First-principles data

Formula & Space group & Theory & Calculated band gap [eV] & experimental value \\
\hline
Al5Si & P4/mmm & r2SCAN meta-GGA & 0.00 & - \\
K$_2$WSe$_4$ & Pnma, No. 62 & HSE06 hybrid DFT & 1.81 & - \\
PbCuAsS3 & Pmn21 & r2SCAN+rVV10 & 1.02 & band gap 1.31 eV (orthorhombic) \\
tetragonal SrMoO$_4$ & - & G0W0 with spin-orbit coupling & 6.23 & - \\
ZnSe & P6$_2$22, No. 180 & HSE06+D3 & 1.87 & ZnSe (F-43m): band gap 2.58 eV (298 K, direct) \\
BaV2O6 & C222 & DD-RSH-CAM with spin-orbit coupling & 6.23 & - \\
InAlO$_3$ & Pnma, No. 62 & HSE06 hybrid DFT & 4.13 & - \\
AgCd$_2$AlTe$_4$ & I$\bar{4}$, No. 82 & HSE06 hybrid DFT & 1.70 & - \\
CuTaO$_3$ & R$\bar{3}$c, No. 167 & r2SCANh & 1.72 & band gap 2.23 eV (powder, diffuse reflectance) \\
Cs2SnTe5 & I4/mcm & HSE06 hybrid DFT & 1.16 & - \\
ZnTaO3 & P-1 & r2SCAN meta-GGA & 2.10 & - \\
Y3Pd3Sb4 & I-43d & r2SCAN+rVV10 & 0.00 & - \\
K$_2$BeO$_2$ & P2$_1$/c, No. 14 & HSE06 hybrid DFT & 4.66 & - \\
Ti$_3$O$_3$N$_2$ & Cmcm, No. 63 & evGW0 & 3.05 & - \\
RaAl$_4$O$_7$ & Pnma, No. 62 & HSE06 hybrid DFT & 5.80 & - \\
Rb2TeSe4 & C2/m & HSE06 hybrid DFT & 1.66 & - \\